First-principles data

TiSi (Cmmm) | PBE | atomic volume 14.6 Å^3/atom
ordered InP₀.₅As₀.₅ (P2₁3) | r²SCAN | atomic volume 24.8 Å^3/atom
SC16 GaAs (Pa-3) | Tersoff (force field) | atomic volume 20.9 Å^3/atom; vs lab value: GaAs (F-43m): volume 22.59 Å³/atom (diffraction)
Ag12In2GaSn (I4/mmm) | PBEsol | atomic volume 17.3 Å^3/atom
CdHgSTe (P3m1) | PET-MAD-S 1.6+D3(BJ) (machine-learned potential) | atomic volume 29.9 Å^3/atom
HgPb₂Sn (Cm) | PBEsol | atomic volume 27.5 Å^3/atom
Ba₃SrHg₂Bi₄ (Cm) | PBE+D3 | atomic volume 39.7 Å^3/atom
ZrSe₂ (P-3m1) | PBE+D3(BJ) | atomic volume 24.3 Å^3/atom
wurtzite InSb | PBEsol | atomic volume 34.7 Å^3/atom; vs lab value: InSb (F-43m): volume 33.98 Å³/atom (diffraction)
Hf3ZrAl12 (Amm2) | r²SCAN | atomic volume 16.9 Å^3/atom
Sn₄S₄Te₃Se (P3m1) | PET-MAD-S 1.6+D3(BJ) (machine-learned potential) | atomic volume 26.9 Å^3/atom
CdSnIBr₃ (Cm) | rev-vdW-DF2 | atomic volume 33.3 Å^3/atom